r²SCAN+rVV10 run on Y5CSe4 (0 0 1) [#87] finished: vacuum work function = 2.5 eV
DFT-HSE06 run on ZrSeS [#156] finished: calculated band gap = 1.3 eV [experimental value: ZrSeS (P-3m1): band gap 1.46 eV (single crystal, n-type, approximate)]
DFT-HSE06 run on Ag2Ga2TeS3 [#5] finished: calculated smallest valence-to-conduction band separation at the same k-point = 1.97 eV
DFT-r2SCAN run on MgPo [#216] finished: net magnetization = 0.0 Bohr magnetons per atom
DFT-r2SCAN run on BaAl4 [I4/mmm] finished: cell volume per atom = 24 Å³ per atom
DFT-HSE06 run on MgTe [F-43m] finished: calculated smallest valence-to-conduction band separation at the same k-point = 3.27 eV, calculated band gap in the presence of spin-orbit coupling = 2.99 eV, crystallographic density Dx = 3.73 g/cm³, E_compound − E_competing phases = -505 meV/atom [experimental value: band gap 3.6 eV, band gap 3.67 eV (2 K); MgTe (wurtzite, P63mc): density 3.85 g/cm³]
r²SCAN, from the Fermi surface run on CaZnGa4 [#63] finished: average plasma frequency = 5.29 eV
HSE06+D3 run on InSb3S6 [#160] finished: net magnetization = 0.0 Bohr magnetons per atom